Calculated properties

We ran r²SCAN+D3(BJ) on CHN5Te3 [Cc] and found that its average volume per atom is 17.1 Å³ per atom.
When MgY2Ag [Amm2] is calculated with PBEsol, the average volume per atom is 24.9 Å³ per atom.
We ran r²SCAN+D3(BJ) on C12H8AgN5O3 [C2] (at 1.5 GPa) and found that its average volume per atom is 9.8 Å³ per atom. Measurements on C12H8AgN5O3 (C2) at ambient pressure find a volume of 11.46 Å³/atom (293 K, diffraction).
When CTe2 [P4_2/mnm] (at 3 GPa) is calculated with rev-vdW-DF2, the average volume per atom is 29.1 Å³ per atom.
When Zn8S6TeSe [Pm] is calculated with SevenNet-0 (machine-learned potential), the average volume per atom is 21.7 Å³ per atom.
We ran AM05 on Au3PSe4 [Pmn21] and found that its average volume per atom is 23.5 Å³ per atom.
When Sn6GeSi3 [R3m] is calculated with PBEsol, the average volume per atom is 28.7 Å³ per atom.
We ran HSE06 on Cu4Hg2SiGeS4Se4 [P1] (at 2 GPa) and found that its average volume per atom is 20.8 Å³ per atom.
We ran r2SCAN on La4Ge2SSe [Cmmm] (at 0.5 GPa) and found that its average volume per atom is 28.7 Å³ per atom.
When AgCuAuSn [Pmmm] is calculated with PBEsol, the average volume per atom is 16.9 Å³ per atom.
We ran SOGGA11 on Co2B [I4/mcm] (+1% uniaxial strain along [110]) and found that its average volume per atom is 9.1 Å³ per atom. When unstrained Co2B (I4/mcm) is measured, the volume is 8.85 Å³/atom (diffraction).
When CS2 [Cmce] is calculated with HSE06+D3, the average volume per atom is 29.6 Å³ per atom.